Crystal  Space group  System  observed  Functional  Remark  Result
(110)-oriented rutile SnO₂ surface  #136  film 10.1 angstroms in thickness  bulk SnO2 (rutile, P42/mnm): band gap 3.5 eV  DFT (LDA)  -  calculated smallest direct gap 0.608 eV
Sn₃S₅Se  -  substitutional iodine on the sulfur site (IS) (site 1 of 2) in a sheet, doped with 20% iodine  -  DFT-PBEsol  doubtful  work function 4.65 eV
ruthenium cobalt iridium silicide RuCoIr₂Si₈  #65  -  -  MACE-MPA-0 (machine-learned potential)  -  bulk modulus 169 GPa
aluminum indium gallium nitride Al₃InGa₂N₆  #1  neutral nitrogen vacancy (VN) (site 4 of 6), 36-atom supercell  -  DFT-r2SCAN  doubtful  net spin moment of the cell 1 μB
Cd5ZnSeTe5  P3m1  Sb substituting for Te (site 4 of 5), 1 in 15  -  AM05  doubtful: it includes the strain energy of another functional's geometry  substitution energy 1.59 eV
ordered Ga₁.₅Al₀.₅NAs  #156  substitutional tin on the aluminum site (SnAl), substitution level 1/4  -  DFT-PBE  -  substitution energy 2.00 eV
barium strontium titanium oxide BaSrTiO₄  #107  (100)-oriented surface, film 9.8 angstroms in thickness  -  DFT-r2SCAN  doubtful: it includes the strain energy of another functional's geometry  surface energy 1.06 J/m2
HfSiSe  P4/nmm  (100) surface, 8.9 Å film  -  DFT-r2SCAN  -  work function 4.66 eV
(001)-oriented rock-salt PbS surface  -  film 6.0 angstroms in thickness  PbS (Fm-3m): electron affinity 4.6 eV (300 K)  DFT-PBE  -  electron affinity 2.83 eV
zirconium palladium nickel silicide ZrPdNi₂Si₄  #6  -  -  PET-OMat-S (machine-learned potential)  -  formation energy -0.46 eV/atom
(0001)-oriented corundum-type In₂O₃ surface  #167  film 7.4 angstroms in thickness  bulk In2O3 (cubic bixbyite, Ia-3): band gap 2.7 eV (single crystal, photoemission)  DFT-PBE  -  calculated smallest direct gap 1.510 eV
(010)-oriented GeSe₂O₆ surface  #14  film 7.0 angstroms in thickness  bulk GeSe2O6 (P21/c): band gap 5.27 eV (powder, optical diffuse reflectance)  GLLB-SC  -  calculated band gap 5.97 eV
(112̄0)-oriented ordered Cd₀.₂₅Zn₀.₇₅O surface  #156  film 6.6 angstroms in thickness  Cd0.25Zn0.75O (alloy, P63mc): band gap 2.46 eV (film, near-band-edge luminescence)  DFT (LDA)  -  calculated smallest direct gap 1.101 eV
magnesium cadmium zinc oxide MgCdZnO₃  #12  -  -  MACE-MPA-0 (machine-learned potential)  -  bulk modulus 140 GPa
titanium oxide TiO₂  #62  -  TiO2 (anatase, I41/amd): band gap 3.28 eV (commercial powder, 9 m2/g)  B3LYP  -  calculated band gap 4.81 eV
CuAu-ordered In₀.₅Ga₀.₅Sb  -  -  -  r2SCAN+rVV10  -  volume 31.6 Å³/atom
SnHf2TiO8  P3m1  -  -  DFT-PBEsol  -  hole mass (harmonic mean over directions) 1.570 m_e
(112̄0)-oriented ordered Ga₀.₆In₀.₄Sb surface  #160  film 6.7 angstroms in thickness  -  DFT-PBEsol  -  mean distance to the nearest neighbour 2.698 Å; distance between the film's outermost nuclei 5.231 Å; shortest distance between two atoms 2.628 Å
WGeSi  -  (100) surface slab, ~8 Å thick, outermost Ge replaced by Ta  -  DFT-PBE  -  density of states within about 0.2 eV of the Fermi level 0.686 states/eV per atom
barium copper arsenide BaCu₂As₂  -  (101) surface slab, ≈8-Å-thick layer, indices in the ordered crystal's lattice basis  -  DFT-r2SCAN  doubtful  work function 4.51 eV
aluminum selenide AlSe  #12  -  -  PBE0@PBE  -  calculated band gap 2.61 eV
AuAlC2N4  C2/m  neutral N vacancy (site 1 of 2), 24-atom cell, from the pure elements  -  MACE-MPA-0+D3(BJ) (machine-learned potential)  -  formation energy 1.43 eV
GaAlN2  Cm  (010) surface, 7.9 Å film  -  DFT-r2SCAN  doubtful: it includes the strain energy of another functional's geometry  surface energy 2.20 J/m2
(010)-oriented intermetallic CaAg surface  #63  film 11.4 angstroms in thickness  -  DFT-PBE  -  mean distance to the nearest neighbour 3.022 Å; distance between the film's outermost nuclei 8.785 Å; shortest distance between two atoms 2.869 Å